We ran HSE06@PBE on LiSbO3 (R-3) and found that its calculated smallest valence-to-conduction band gap at the same k-point is 5.069 eV.

We ran PBE on a free-standing 2D crystal of In2Ga2Se3Te (under an in-plane biaxial strain of +1.5%) and found that its calculated smallest valence-to-conduction band gap at the same k-point is 1.156 eV.

When Hf2S3Se (No. 8) is calculated with vdW-DF-cx, the calculated smallest valence-to-conduction band gap at the same k-point is 0.417 eV.

When Ga5AlP4As2 (No. 8) (ε_biax = -1.5% in the (100) plane) is calculated with r2SCAN, the calculated smallest valence-to-conduction band gap at the same k-point is 1.803 eV.

We ran HSE06@PBE on HfSn3O8 (No. 111) (6 GPa) and found that its calculated smallest valence-to-conduction band gap at the same k-point is 3.590 eV.

When magnesium silicon nitride (No. 160) is calculated with PBEsol0, the calculated smallest valence-to-conduction band gap at the same k-point is 3.418 eV. When MgSiN2 (Pna21) is measured, the smallest direct gap is 6.35 eV (film, optical transmittance).

We ran HSE06@PBE on a free-standing 2D crystal of Ge4NH4Br and found that its calculated smallest valence-to-conduction band gap at the same k-point is 2.054 eV.

We ran HSE06@PBE on Ge3Si3N8 (Pm) (-0.8% biaxial strain in the (001) plane) and found that its calculated smallest valence-to-conduction band gap at the same k-point is 5.027 eV.

We ran optB86b-vdW on In2S3 (R-3c) and found that its calculated smallest valence-to-conduction band gap at the same k-point is 0.381 eV. Experimentally, In2S3 (β, I41/amd) has a smallest direct gap of 2.0 eV (300 K, optical).

We ran PBE on Cd2STe (No. 156) (remark: doubtful: the gap is so narrow that the bands may be crossed or inverted) and found that its calculated smallest valence-to-conduction band gap at the same k-point is 0.107 eV.

When HfMoO5 (Pm) (-1.5% biaxial strain in the (001) plane) is calculated with PBEsol, the calculated smallest valence-to-conduction band gap at the same k-point is 1.084 eV.

When silicon carbide (No. 194) is calculated with HSE06, the calculated smallest valence-to-conduction band gap at the same k-point is 1.611 eV. When SiC (3C, F-43m) is measured, the smallest direct gap is 6.0 eV (298 K).

When barium zinc fluoride (No. 166) (15 GPa) is calculated with HSE06@PBE, the calculated smallest valence-to-conduction band gap at the same k-point is 7.448 eV.

We ran PBEsol on mercury thiogallate (No. 111) and found that its calculated smallest valence-to-conduction band gap at the same k-point is 1.165 eV. In the lab, HgGa2S4 (thiogallate, I-4) shows a smallest direct gap of 2.84 eV (300 K, optical).

We ran HSE06@PBE on Sr2HfZrO6 (Amm2) and found that its calculated smallest valence-to-conduction band gap at the same k-point is 5.747 eV.

We ran HSEsol on Sn2Ge3Si3 (P3m1) and found that its calculated smallest valence-to-conduction band gap at the same k-point is 0.158 eV.